DFT results

When CsSmCdSe₃ [Cmcm] is calculated with r2SCAN, the bulk modulus B0 is 24 GPa.
When Sr₂Au₃Bi [Fmmm] is calculated with r2SCAN, the average interband ε2 from 800 to 2500 nm is 22.0, the volume-normalized absorption cross-section of a small spherical particle in water, averaged over λ = 700–1350 nm is 4.6 μm² per μm³ and the volume-normalized absorption cross-section of a small spherical particle in water, averaged over λ = 400–700 nm is 20.5 μm² per μm³.
When La5AuTe4 [I4/m] is calculated with r2SCAN+rVV10 (remark: without scattering by electrons; metallic, and in good metals electrons carry most of the heat; the lattice part leaves out scattering by electrons, so may be too high), the κ_lat along the a axis at 300 K from the phonon Boltzmann equation in r2SCAN is 7.45 W m⁻¹ K⁻¹, the b-axis κl at T = 300 K obtained by solving the BTE with the r²SCAN functional is 7.45 W m⁻¹ K⁻¹, the c-axis lattice thermal conductivity at 300 K from the Boltzmann transport equation with r2SCAN is 14.76 W m⁻¹ K⁻¹, the isotopically pure average lattice thermal conductivity at 300 K (r2SCAN, BTE) is 10.04 W m⁻¹ K⁻¹ and the phonon thermal conductivity κph in the direction where it is highest, from the Boltzmann equation with r2SCAN at 300 K is 14.76 W m⁻¹ K⁻¹.
When Zr2Co12P7 [P-6] is calculated with r2SCAN, the maximum local magnetic moment is 1.26 μB, the saturation magnetisation μ_0M_s is 0.36 T, the absolute value of the spin polarization at EF is 31 % and the magnetic energy difference ΔE = E_other − EFM (lowest-energy other order) is 29 meV per magnetic atom.
We ran HSE06 on α-Ga₄GeO₈ and found that its theoretical Eg (direct) is 4.27 eV, its D_calc is 5.64 g/cm³ and its ΔE vs. competing phases is -5 meV per atom.
We ran r2SCAN+U+rVV10 on NaMnCl3 [R-3] and found that its formation energy per atom is -1.8 eV/atom. Measurements on NaMnCl3 (R-3) find a formation enthalpy of -214.5 kcal/mol (298 K, solution calorimetry).
We ran r2SCANh on ordered Cd₀.₂₅Zn₀.₇₅O [P3m1] and found that its theoretical Eg (direct) is 1.41 eV, its D_calc is 6.07 g/cm³ and its ΔE vs. competing phases is 57 meV per atom. In the lab, Cd0.25Zn0.75O (alloy, P63mc) shows a band gap of 2.46 eV (film, near-band-edge luminescence).
We ran r2SCAN+rVV10 on Nb3Si2 [P4/mbm] and found that its formation energy per atom is -0.7 eV/atom.
We ran HSE06 on lithium tin trichloride [R3c] and found that its net magnetic moment μ is 0.0 μ_B/atom.
We ran G₀W₀@HSE06 with spin-orbit coupling on Cs7O2I3 [Cmmm] (start: HSE06) and found that its theoretical bandgap energy is 2.9 eV.
We ran r2SCAN, for the best-conducting or the mean polarisation on IrAl₅ [I4/mcm] (wavelength: 633, thickness: 10) (remark: above a zero of ε1 at 0.38 eV that is too damped to count) and found that its energy of the first plasmon for the polarisation of highest conductivity or averaged over polarisations is 18.24 eV.
We ran r2SCAN on CaGaGe(112̄8) surface [P6₃/mmc] and found that its E_surf is 0.8 J m⁻².
When ZrTe2O8 [C2/c] is calculated with r2SCAN, the elastic shear modulus is 89 GPa and the modulus of elasticity is 223 GPa.
When CaNb₄O₆ [P4/mmm] is calculated with r2SCAN, the formation energy per atom is -2.6 eV/atom.
We ran r2SCAN on BaLa2O2 [I4/mmm] (no spin) and found that its D_calc is 4.27 g/cm³, its E_coh is 5.52 eV/atom and its density of states at the Fermi level is 0.817 per eV per atom.
We ran r2SCAN+rVV10 on CaAg₃Ge [P4/nmm] and found that its D_calc is 7.05 g/cm³, its ΔE vs. competing phases is 99 meV per atom, its E_coh is 3.37 eV/atom and its density of states at the Fermi level is 0.37 per eV per atom.